Calculated properties

Calculations on Mg3CdN2O (space group P4/mmm, no. 123) with r2SCAN yield a formation energy of -1.1 eV atom⁻¹.
Calculations on ZrTiVS6 (space group Cm, no. 8) with r²SCAN+D3(BJ) yield a mean bond length between the S site and its 3 nearest neighbours of 2.454 angstrom.
With r2SCAN, we obtain for Ta4Ga3Al (space group Pmm2) (+1.5% uniaxial strain along [001]) a maximum distance from Ga to its first-shell neighbors of 2.964 angstrom and a ⟨ε_⊥⟩ of -0.397 %.
With PBEsol, we obtain for MgCd2Te3 (space group C222, no. 21) (ordered C222 structure with 13% unlike-atom pairs) a formation energy of -0.4 eV atom⁻¹.
With r2SCAN, we obtain for WMoRuNi (space group Pmm2) (-1.6% uniaxial strain along [010]) an electronic density of states near the Fermi level (within about 0.2 eV) of 0.919 states/eV per atom, a mean carrier speed at the Fermi energy of 3.447 10⁵ m/s, a strain energy of 4.040 meV per atom and a tension-positive uniaxial stress of -5.785 GPa.
With PBEsol, we obtain for Li2Tl2SiS6 (space group Cc, no. 9) a hole effective mass (harmonic mean over directions) of 1.105 m_0, a modulus of rigidity (Hill average) of 15.35 GPa, a polycrystalline Young's modulus (Hill) of 38.55 GPa, a Hill-averaged Poisson ratio of 0.256 and a longitudinal wave velocity of the polycrystalline aggregate of 3.262 km s⁻¹.
With r²SCAN+SOC, we obtain for Sb4SeS2 (space group R-3m, no. 166) (remark: doubtful: it includes the strain energy of another functional's geometry) a formation energy of -0.1 eV atom⁻¹.
Calculations on SbNS2Cl6 (space group Immm, no. 71) (at a pressure of 6 GPa) with PBEsol+D3 yield a computed lowest direct band-gap energy E_dir of 0.961 eV.
Calculations on C10H16O5 (space group P1, no. 1) (at a pressure of 1 GPa) with rVV10 (remark: doubtful) yield a unit-cell edge length b of 6.468 angstrom.
With r2SCAN, we obtain for Y2Hf3ScRh6 (space group I4mm) an electronic density of states near the Fermi level (within about 0.4 eV) of 0.635 states/eV per atom.
Calculations on CdBi2S4 (space group R-3m, no. 166) with MS1 yield a conduction-band effective mass of 0.24 m_0.
Calculations on Ca2LaInS4 (space group P2/m, no. 10) (+2.4% equibiaxial strain in (001)) with SCAN+rVV10 yield a mean atomic volume of 26 Å³ per atom.
Experimentally, Ar (Fm-3m) at ambient pressure has a band gap of 14.16 eV (limit of the j=3/2 exciton series). With MS1, we obtain for fcc Ar (space group Fm-3m) (at 4 GPa) a computed lowest direct band-gap energy E_dir of 10.52 eV.
With GLLB-SC, we obtain for Mg4Hg4S7Se (space group P3m1) a computed lowest direct band-gap energy E_dir of 1.467 eV.
Calculations on Rb2SnH5F (space group I4mm, no. 107) with HSE06+BSE yield a median of the optical transition energies of 6.280 eV.
With HSE06+D3, we obtain for C6H6In2F2O4 (space group P-1, no. 2) (at a pressure of 0.5 GPa) (remark: doubtful) a hole effective mass (harmonic mean over directions) of 3.562 m_0.
With r2SCAN, we obtain for VCo6Ge (space group P4/mmm, no. 123) (-1.5% equibiaxial strain in (001)) (remark: doubtful) an electronic density of states near the Fermi level (within about 0.2 eV) of 1.018 states/eV per atom, an electron spin polarization in an energy window around E_F of -46.30 % and a maximum local spin moment of 1.756 μ_B.
With PBEsol+SOC, we obtain for TiCo4Al3 (space group I4/mmm) (at 9 GPa) an electronic density of states near the Fermi level (within about 0.2 eV) of 0.704 states/eV per atom, a maximum local spin moment of 0.166 μ_B and a maximum absolute site-resolved orbital moment m_orb of 0.003 μ_B.
When unstrained Nb2O5 (orthorhombic, Pbam) is measured, the band gap is 3.5 eV. With HSE06, we obtain for N-diniobium pentoxide (-2% equibiaxial strain in (001)) a computed lowest direct band-gap energy E_dir of 3.720 eV, a strain energy of 15.08 meV per atom and a mean in-plane stress σ_∥ (positive = tensile) of -8.648 GPa.
With HSE06+BSE, we obtain for GaFeTa2O8 (space group Cm, no. 8) a ground-state direct-exciton binding energy of 1.060 eV, a photon energy of the first optically allowed exciton resonance of 3.712 eV and an index of refraction at 589 nm (excitons included) of 2.078.
With PBEsol, we obtain for Rb3KZn2Pb2 (space group Pm, no. 6) (-1.5% equibiaxial strain in (001)) a mean atomic volume of 38 Å³ per atom.
With PBEsol, we obtain for Ba2AuN (space group Cmcm, no. 63) (+2% equibiaxial strain in (001), other strain components zero) a strain energy of 5.949 meV per atom and a mean in-plane stress σ_∥ (positive = tensile) of 1.877 GPa.
Calculations on TaCr2MnO8 (space group Cm) with SevenNet-l3i5 (machine-learned potential) yield a mean atomic volume of 12 Å³ per atom.
Calculations on Hf5C4O (space group R-3m, no. 166) (-1% [11-20] uniaxial strain) with r2SCAN yield a mean atomic volume of 12 Å³ per atom.
With SCAN+rVV10, we obtain for PbGeBr4 (space group C2/m, no. 12) a mean atomic volume of 32 Å³ per atom.
With rev-vdW-DF2, we obtain for HfZrTaTe6 (space group R3, no. 146) a formation energy of -0.7 eV atom⁻¹.
Calculations on Ti5Cu6Al (space group Immm, no. 71) (+1.6% equibiaxial strain in (010), other strain components zero) with r2SCAN yield a magnetization M of 0.4 μB per atom.
Calculations on Cs3K2AgSb2 (space group R-3m) (-2.4% biaxial strain in the (10-10) plane) with r2SCAN yield a conduction-band effective mass of 0.22 m_0.
As measured, LaTiO3 (orthorhombic perovskite, Pnma) has a = 5.633, b = 5.617, c = 7.915 Å (300 K, Pbnm setting, x-ray diffraction, on the paper's own axes). Calculations on GdFeO3-type lanthanum titanium trioxide (-0.8% [001] uniaxial strain) with r2SCAN yield a lattice parameter a of 5.633 angstrom, a unit-cell edge length b of 7.908 angstrom, a c-axis length of 5.517 angstrom, a density ρ of 6.345 g/cm³, an average nearest-neighbor distance of 2.101 angstrom and a shortest O nearest-neighbour distance of 2.008 angstrom.
With PBEsol, we obtain for Mo2Pd2GeSi (space group Pmc21, no. 26) a mean atomic volume of 14 Å³ per atom.
With HSE03, we obtain for VRuPdSi3 (space group Pmm2, no. 25) an electronic density of states near the Fermi level (within about 0.2 eV) of 0.379 states/eV per atom.
With r2SCAN, we obtain for ordered Au2Se0.5S0.5 (space group R-3m, no. 166) (remark: doubtful: it relaxed to a cell whose proportions differ from the given one's by over 8%) a formation energy of 0.2 eV atom⁻¹.